Calculated properties

Experiment gives AgS2Sb (miargyrite, monoclinic, Cc) a band gap of 1.72 eV (powder, diffuse reflectance spectroscopy). With mTASK, we obtain for AgS<sub>2</sub>Sb (P2/c) a calculated lowest direct band-gap energy E<sub>dir</sub> of 1.452 eV.
With r2SCAN+SOC, we obtain for ZrAgZn2 (Fm-3m) an electronic density of states near the Fermi level (within about 0.4 eV) of 0.401 states/eV per atom.
Calculations on the (010) surface plane of CdPb<sub>5</sub>S<sub>6</sub> (C2/m) (slab thickness = 12.3 Å) with BEEF-vdW yield an ionization energy of 4.86 eV.
Calculations on Rh<sub>6</sub>Ti<sub>5</sub>V (Immm) with HISS yield an electronic density of states near the Fermi level (within about 0.4 eV) of 0.327 states/eV per atom.
Calculations on FrNa<sub>2</sub>P (Pmmn) with r2SCAN yield a formation energy from the elements of -0.39 eV per atom.
With PBEsol, we obtain for As<sub>2</sub>GaIn<sub>2</sub>Sb (I-4m2) a formation energy from the elements of -0.14 eV per atom.
Calculations on the point defect Pb<sub>As</sub> in AgAs<sub>2</sub>LiRa (I-4m2) (sublattice concentration 1/10) with HSE06 yield an electronic density of states near the Fermi level (within about 0.4 eV) of 0.152 states/eV per atom.
Experiment gives AlCo2Zr (L2_1, Fm-3m) a saturation moment per atom of 0.152 μB. Calculations on AlCo<sub>2</sub>Zr (Pm-3m) with HSE06 yield a magnetic moment per atom of 0.55 μB per atom.
With HSE06+D3(BJ), we obtain for the point defect Sn<sub>In</sub> (4-fold site) in ordered In<sub>1.5</sub>Al<sub>0.5</sub>Se<sub>3</sub> (Cm) (sublattice concentration 1/12) (remark: doubtful: it includes the strain energy of another functional's geometry) a ΔE<sub>sub</sub> of 0.50 eV.
Calculations on the (110) surface of Zr3Au (P4/mmm) (4.5 Å film) with r2SCAN+SOC yield a surface energy σ of 1.61 J m-2.
With MS-PBEl, we obtain for the neutral point defect Vac<sub>Sn</sub> (next to 6 Mg and 6 Sn) in MgSn<sub>2</sub> (R32) (24-atom supercell) (remark: doubtful) an electronic density of states near the Fermi level (within about 0.4 eV) of 0.480 states/eV per atom.
Calculations on the (100) surface plane of LaMgPdSi<sub>2</sub> (I-4m2) (slab thickness = 8.3 Å) with r2SCAN+D3(BJ)-ATM+SOC yield a work function Φ of 3.68 eV.
Calculations on Ga6PSb2As3 (P1) with PET-OMat-S (machine-learned potential) yield a formation energy from the elements of -0.26 eV per atom.
With HSE06, we obtain for the neutral point defect Vac<sub>O</sub> (site 2 of 3) in BaO<sub>5</sub>SiZr (C2/c) (32-atom supercell) a calculated largest gap near E<sub>F</sub> of 3.248 eV and a calculated HOMO-LUMO gap of 3.248 eV.
Calculations on a (110) film of Fe4PtNi (about 8 Å thick (on the ordered crystal's own axes), with Cu for the outermost Fe) with HSE06 yield an electronic density of states near the Fermi level (within about 0.2 eV) of 0.335 states/eV per atom, a spin polarization ratio near the Fermi energy of -34.15 % and a largest single-site spin moment (m<sub>max</sub>) of 3.276 μB.
Calculations on the (110) surface plane of Ta<sub>3</sub>W<sub>5</sub> (P4/mmm) (slab thickness = 9.0 Å) with EAM (force field) yield a surface energy σ of 2.28 J m-2.